DFT results

Fe6BSi2 (P-62m) by HISS => net magnetization 1.67 μB per atom
Eu1 H1 O1 (#166), biaxially strained by -3% in the (0001) plane by PBEsol+SOC => net magnetization 1.99 μB per atom
Ag1 Pt3 (#47) by r2SCAN => near-Fermi-level density of states (DOS, window half-width ≈ 0.2 eV) 1.186 states/eV per atom, mean Fermi speed 3.147 10⁵ m/s, VRH shear modulus G 50.71 GPa, E_Hill 141.2 GPa, polycrystalline Poisson's ratio ν (Hill average) 0.392, polycrystalline longitudinal elastic wave velocity v_l 3.944 km s⁻¹
Ge2Te3Se (Cm) by r2SCAN+D3(BJ) => V/N 34.0 Å^3/atom
Fr1 S2 Sc1 (#194) by PET-MAD-S 1.6 (machine-learned potential) => formation enthalpy -1.92 eV/atom
D022 NbAl3 (I4/mmm), -2.4% biaxial strain in the (110) plane by HSE06 => wavenumber of the lowest-lying optical phonon at the Brillouin zone centre (negative if imaginary) 190.2 1/cm
Cu2 Si1 (#225) by HSE06 => bulk modulus K 112 GPa
Mg1 Pb4 S5 (#166) by MACE-MPA-0 (machine-learned potential) => bulk modulus K 53 GPa
Ag1 Ca1 Cl1 S1 (#160) by HSE06 => computed E_gap 2.82 eV
CrAu3 (Pm-3m) by WC => near-Fermi-level density of states (DOS, window half-width ≈ 0.2 eV) 0.382 states/eV per atom, mean Fermi speed 5.838 10⁵ m/s, spin polarization near the Fermi level -6.06 %, maximum local spin moment 3.857 μB
Br1 Cl4 Cs2 I1 S1 (#107) by r2SCAN => density 3.602 g/cm3, average nearest-neighbor distance ⟨d_NN⟩ 2.711 Å, lattice constant a 7.773 Å, cell length c 9.867 Å, mean Cs-site bond distance (CN = 12) 3.774 Å
S4 Sn1 Zr1 (#8) by PET-OMat-S+D3(BJ) (machine-learned potential) => V/N 22.4 Å^3/atom
Pd1 Pt1 W1 (#63), biaxially strained by +2.4% in the (100) plane by PET-MAD-S 1.6 (machine-learned potential) (remark: without LO-TO splitting) => top zone-centre optical mode 218 1/cm
Hg2 S1 Se1 (#122), same cell size and shape as Cd2SSe by r2SCAN => average nearest-neighbor distance ⟨d_NN⟩ 2.575 Å, mean Hg-site bond distance (CN = 4) 2.601 Å
Br4 Ca1 In1 Tl1 (#8) by r2SCAN+rVV10+SOC => formation enthalpy -1.60 eV/atom
titanium (Ti) (#229) by HSE06 => V/N 17.2 Å^3/atom [measured: volume 17.68 Å³/atom (298 K, diffraction)]